Formula & Space group & System & Theory & Cell volume per atom [Å³ per atom] & experiment \\
\hline
CoBaP$_{2}$O$_{7}$ & P-1 & - & r2SCAN+U & 13.1 & volume 12.73 Å³/atom (diffraction) \\
ZnIrRh$_{2}$MgY & Cm & - & r²SCAN & 16.7 & - \\
Ti2MoN4 & Pnma & - & r²SCAN & 10.5 & - \\
Sn$_{2}$AlCu & P2$_{1}$ & - & r²SCAN & 24.3 & - \\
ArSe$_{2}$ & P2 & - & r2SCAN+rVV10 & 30.5 & - \\
BiFe$_{3}$ & P6$_{3}$/mmc & - & r²SCAN & 15.9 & - \\
MoCrN$_{2}$ & R3m & - & r²SCAN & 9.5 & - \\
SnRuMn$_{6}$ & P4/m & - & r²SCAN & 15.1 & - \\
In$_{4}$C$_{10}$F$_{7}$ & P1 & no spin & r2SCAN+rVV10 & 13.4 & - \\
Zr3MoN6 & P21/m & - & r²SCAN & 12.7 & - \\
VSb$_{3}$S$_{6}$ & P2$_{1}$/m & - & r2SCAN+rVV10 & 24.0 & - \\
Ga$_{3}$S$_{4}$ & Imm2 & - & r2SCAN+rVV10 & 24.9 & - \\
MnRu4AlB2 & P-6m2 & - & r²SCAN & 12.0 & - \\
NiFeAs$_{2}$ & P2$_{1}$/m & - & r²SCAN & 14.2 & - \\
CaCN$_{2}$ (calcium cyanamide) & R-3m & - & r²SCAN & 14.5 & volume 14.54 Å³/atom (diffraction) \\
Ta$_{3}$YN$_{6}$ & P2$_{1}$/c & - & r²SCAN & 12.3 & - \\
ZnV$_{2}$Si$_{3}$ & P4/mmm & - & r²SCAN & 12.9 & - \\
InSi & P-3m1 & - & r²SCAN & 25.1 & - \\
Cs$_{2}$SbCl$_{6}$ & I4$_{1}$/amd & - & HSEsol & 31.7 & - \\
IrYLaO$_{5}$ & Pmmn & - & r²SCAN & 14.6 & - \\
Cr$_{2}$Cu$_{3}$F$_{17}$ & P2/c & - & r2SCAN+U+rVV10 & 11.2 & - \\
Ga$_{8}$C & C2/c & - & r²SCAN & 19.0 & - \\
W$_{2}$VO$_{6}$ & P4$_{2}$/mnm & - & r2SCAN+U & 11.1 & - \\
IrIBr2 & C2/m & no spin & r2SCAN+rVV10 & 28.3 & - \\